Calculations on cubic BaCl2 in Fm-3m with TPSS yield a calculated bandgap energy of 6.0 eV.

When unstrained CSi (4H, P63mc) is measured, the band gap is 3.2 eV (300 K). With HSE06@PBE, we obtain for CSi in P63mc, #186 (+1.6% biaxial strain in the (0001) plane, other dimensions held) a calculated bandgap energy of 2.9 eV.

Calculations on a sheet of NbOSe with DFT (LDA) yield a calculated bandgap energy of 0.0 eV.

Calculations on AsH6Na3O7 in R3, #146 with DFT-PBE yield a calculated bandgap energy of 3.9 eV.

When FeO3Sr (Pm-3m) is measured, the band gap is 0.0 eV (film, ellipsometry). With DFT-PBEsol, we obtain for cubic perovskite FeO3Sr in Pm-3m, #221 (spins alternating (111) planes) a calculated bandgap energy of 0.0 eV.

In experiments on B2S3 (phase not stated), the band gap is 3.7 eV. With vdW-DF, we obtain for B2S3 in R-3c, #167 a calculated bandgap energy of 1.6 eV.

With GW (G0W0@PBEsol), we obtain for AlN4Sc2Y in Pm, #6 (on the lattice of YGa2AlN4) a calculated bandgap energy of 3.7 eV.

With PBE0@PBE, we obtain for As3Ga2In4P3 in Cm, #8 (-1% uniaxial strain along [001]) a calculated bandgap energy of 1.5 eV.